Simulation summary

Formula  Space group  Case  Method  Remark  Result  experimental value
HfTiSSe3  No. 6  2D sheet, 2 layers  PBE+D3(BJ)  doubtful  D(E) averaged from about 0.2 eV below to about 0.2 eV above EF 0.148 states/eV per atom  -
W4Se7Te  No. 156  I at the Se position (site 2 of 7), 1 in 28  PET-OMat-S+D3(BJ) (machine-learned potential)  -  energy of substitution 1.3 eV  -
alpha-SnSe  Pnma  -  rev-vdW-DF2  -  cell parameter a 11.72 Å; unit-cell edge length b 4.204 Å; lattice parameter c 4.453 Å; ρ 5.982 g/cm3; average nearest-neighbor distance 2.776 Å; avg. interlayer spacing 5.862 Å  a = 11.48, b = 4.15, c = 4.43 Å (orthorhombic Pnma layered, ceramic, 300 K, Pnma setting, XRD, on the paper's own axes), density 6.18 g/cm³ (orthorhombic)
HfZrSi2O8  No. 119  neutral O-site vacancy (site 2 of 2), 36-atom cell  HSE06@PBE  -  theoretical largest Eg near the Fermi energy 4.350 eV; theoretical ε(lowest unoccupied) − ε(highest occupied) 4.350 eV  -
beta-Ga2O3  C2/m  -  DFT-r2SCAN  doubtful: it includes the strain energy of another functional's geometry  E_form -2.0 eV/atom  formation enthalpy -259.9 kcal/mol (298 K)
Ge3Sn2SiN8  No. 166  neutral N-site vacancy (next to 2 Ge, 1 Si and 1 Sn), 28-atom cell  DFT-PBE  -  average outward displacement of the defect's nearest neighbors 0.020 Å; maximum host-atom displacement 0.238 Å  -
CoRh3Ag2Cu2  P1  -  DFT (LDA)  -  net magnetic moment μ 0.3 Bohr magnetons per atom  -
WMoSeTe3  P21/m  sheet, 2 layers  r²SCAN+rVV10  -  electron affinity (EA) 4.0 eV  -
AgBiAsI (11-20) surface  No. 160  10.4 Å film  DFT-PBE  doubtful: the cells may differ in a second way, such as a distortion that only some of them made, so their differences needn't come from the stated change  theoretical energy gap 0.8 eV  -
titanium dioxide (001) surface  No. 62  18.0 Å film  optB88-vdW  doubtful: it includes the strain energy of another functional's geometry  surface energy 0.8 J m-2  TiO2 (rutile, P42/mnm): mean surface energy 2.2 J/m² (anhydrous surface)
Cd2SeSO8  Pm  neutral O vacancy (site 2 of 6), 24-atom cell, from the pure elements  revPBE+D3(BJ)  doubtful: it includes the strain energy of another functional's geometry  formation energy E_f 1.0 eV  -
B2 TiZn (110) surface  -  8.8 Å film  DFT-PBEsol  -  average nearest-neighbor distance 2.692 Å; film thickness t from the outermost nuclear positions 7.082 Å; minimum interatomic distance 2.670 Å  -
In3B2AlSb6  No. 3  Sn at the Sb position (next to 1 B), 1 in 12  DFT-PBEsol  -  D(E) averaged from about 0.4 eV below to about 0.4 eV above EF 0.180 states/eV per atom  -
FeCoAs2 (100) surface  No. 31  8.5 Å film  DFT-PBE  doubtful: it includes the strain energy of another functional's geometry  surface energy 2.0 J m-2  -
Tl3InGa2C3 (10-10) surface  No. 189  10.7 Å film  DFT-PBEsol  -  average nearest-neighbor distance 2.320 Å; film thickness t from the outermost nuclear positions 10.89 Å; minimum interatomic distance 1.919 Å  -
BaPtP  No. 198  Te at the P position, 12.5% Te  DFT-PBE  -  D(E) averaged from about 0.4 eV below to about 0.4 eV above EF 0.406 states/eV per atom  -